Q: What does r2SCAN give for cubic Lu2IrNi (Fm-3m) (lattice fixed to that of Dy2IrNi)?
A: The density of states within about 0.2 eV of the Fermi level is 0.507 states/eV per atom, the mean Fermi velocity is 6.334 10⁵ m/s and the largest spin moment on one atom is 0.000 μB.

Q: What does PBE give for cubic Mg2TlAl (F-43m) (remark: without LO-TO splitting)?
A: The top optical phonon is 196 cm⁻¹.

Task: estimate the PBEsol result for monoclinic Sr4ScNbSe8 (C2/m).
Answer: volume 28.2 Å³ per atom

Task: estimate the PBEsol result for cubic LiAg2Sn (Fm-3m) (lattice fixed to that of LiPd2Sn).
Answer: bulk modulus 148 GPa

Q: What does PBEsol give for 21R-SiC (R3m) (+1.5% uniaxial strain along [1-100])?
A: The hole mass (harmonic mean over directions) is 0.568 m_e, the energy relative to the unstrained cell is 3.287 meV/atom and the uniaxial stress, positive in tension is 6.824 GPa.
Experiment gives unstrained SiC (6H, P63mc) a hole mass of 1 m_e (single overall value).

Q: What does RPBE give for a sheet of CrGeTe3 (on the lattice of CrSiTe3)?
A: The net moment is 0.60 μB per atom.

Q: What does Tersoff (force field) give for GeSi2 (C2/m) (+1.2% uniaxial strain along [100])?
A: The volume is 21.0 Å³ per atom.

Q: What does r2SCAN give for Ge3Si5 (Amm2) (-1% biaxial strain in the (100) plane)?
A: The hole mass (harmonic mean over directions) is 0.182 m_e.

Task: estimate the PBE result for monoclinic Fe3CoNi2 (C2/m).
Answer: lattice constant a 7.861 Å, lattice constant b 3.603 Å, lattice constant c 10.03 Å, density 8.399 g/cm³, mean distance to the nearest neighbour 2.497 Å and β of the conventional cell 106.8 °

Q: What does PBEsol give for tetragonal ZrVN2 (P4/mmm) (uniaxial strain ∥ [110]: +1.5%)?
A: The mean transverse strain is -0.242 %.

Q: What does optB88-vdW give for NaMn2InSe4 (I-42m)?
A: The net moment is 0.00 μB per atom.

Q: What does HSE06@PBE give for hexagonal WMoSe4 (P-6m2) (-1.2% isotropic strain within the (0001) plane)?
A: The computed band gap is 1.36 eV.
Experiment gives Mo0.5W0.5Se2 (monolayer, P63/mmc) an optical gap of 1.57 eV (monolayer, 300 K, photoluminescence).

Task: estimate the PBE result for tetragonal PbZn4S5 (I-4m2).
Answer: density 4.591 g/cm³, mean distance to the nearest neighbour 2.417 Å, lattice constant a 3.942 Å, lattice constant c 29.29 Å and mean distance from the Pb site to its 4 nearest neighbours 2.835 Å

Task: estimate the PET-OMat-S (machine-learned potential) result for hexagonal cesium magnesium iodide (CsMgI3) (P63/mmc).
Answer: energy of formation -1.40 eV per atom

Q: What does PBE give for tetragonal RhPtAl2 (P4/mmm) (lattice fixed to that of RhNiAl2)?
A: The density of states within about 0.2 eV of the Fermi level is 0.520 states/eV per atom, the mean Fermi velocity is 4.863 10⁵ m/s, the Drude plasma energy (mean over directions) is 6.331 eV, the Drude plasma energy (in the basal plane) is 6.481 eV, the Drude plasma energy (along c) is 6.020 eV and the resistivity times mean free path, ρλ (mean over directions) is 8.318 10⁻¹⁶ Ω m².

Task: estimate the rVV10 result for PbSi2CGe2 (P3m1) (+1.6% biaxial strain in the (0001) plane).
Answer: volume 20.2 Å³ per atom